Computed values

With Stillinger-Weber (force field), we obtain for wurtzite ZnS (P6₃mc) (+1.2% shear, axes [112̄0] and [11̄00]) (remark: without LO-TO splitting) a highest optical phonon frequency at Γ of 474 cm^-1. Experiment gives unstrained ZnS (F-43m) a highest zone-centre phonon of 277.5 cm⁻¹ (16 K, Raman scattering).
Calculations on orthorhombic Ba₂SiO₄ ((010)-plane biaxial strain: +1.5%) with DFT-PBEsol yield a strain perpendicular to the (010) plane of -1.104 %.
With HSE06+D3(BJ)-ATM, we obtain for Y2Sc3Al2InN8 (Pmm2) a computed minimum direct band gap of 1.738 eV.
Calculations on Ga₂Al₂SnO₈ (C2/m) ((100)-plane biaxial strain: -1%) with DFT-r2SCAN yield a V/N of 11 A^3/atom.
Calculations on LaAsO₄ (Cmc2₁) with DFT-PBE yield a computed band-gap energy of 1.9 eV.
With TPSS, we obtain for TaSiC₂ (P3m1) (P3m1 chemical order, 12% hetero-pairs) an electronic DOS in a window of about ±0.4 eV centered on the Fermi energy of 0.214 states/eV per atom.
With DFT-r2SCAN, we obtain for ordered Hf₀.₅Zr₀.₅O₂ (Pmmn) ((001)-plane biaxial strain: -0.75%) an a-axis lattice constant of 3.555 Å, a lattice parameter b of 3.555 Å, a cell parameter along the c axis of 10.44 Å, a D_calc of 8.405 g/cm3, a mean NN distance of 2.056 Å and a shortest O nearest-neighbour distance of 2.049 Å.
With DFT-PBE, we obtain for Rb₂HfClI₅ (I4mm) (at a pressure of 2 GPa) a V/N of 38 A^3/atom.